DFT-PBEsol predicts that InNiO3 (space group R3c) has a volume of 10.4 A^3/atom. r2SCAN+SOC gives Al5TaTi4 (space group P2/m) a volume of 16.1 A^3/atom. DFT-PBEsol predicts that Mn2Ni6Pt (space group C2/m) has a volume of 11.3 A^3/atom. MACE-MPA-0 (machine-learned potential) predicts that AgCu2Ni (space group R3m) has a volume of 13.4 A^3/atom. SOGGA predicts that Ag5Pd2 (space group C2/m) has a volume of 15.7 A^3/atom. HSE06+D3(BJ) gives γ′-GaSe (space group R-3m) a volume of 23.7 A^3/atom. Measurements on GaSe (P63/mmc) find a volume of 24.24 Å³/atom (diffraction). MS-B86bl predicts that A15 W has a volume of 16.0 A^3/atom. In experiments on W (Pm-3n), the volume is 16.42 Å³/atom (diffraction). PET-OMat-S (machine-learned potential) predicts that GeV (space group P2_13) has a volume of 14.6 A^3/atom. DFT-PBEsol predicts that As6MgSc3Zn5 (space group R3) has a volume of 18.8 A^3/atom. DFT-PBEsol predicts that Ba3Ga2GeSi (space group C2/c) has a volume of 30.0 A^3/atom. SevenNet-l3i5+D3(BJ) (machine-learned potential) gives AlGa2Te3 (space group C2/m) a volume of 29.7 A^3/atom. rVV10 predicts that NbS3Te3W2 (space group Cm) has a volume of 23.5 A^3/atom. DFT-HSE06 gives BeGeN2 (space group I-42d) a volume of 9.1 A^3/atom. PET-MAD-S 1.6 (machine-learned potential) predicts that Pd5Pt3Si (space group Imm2) has a volume of 14.7 A^3/atom. SevenNet-l3i5+D3(BJ) (machine-learned potential) predicts that InSbSeTe2 (space group R-3m) has a volume of 28.7 A^3/atom. MS0 predicts that Cu2Ga2Y (space group Fmmm) has a volume of 16.7 A^3/atom.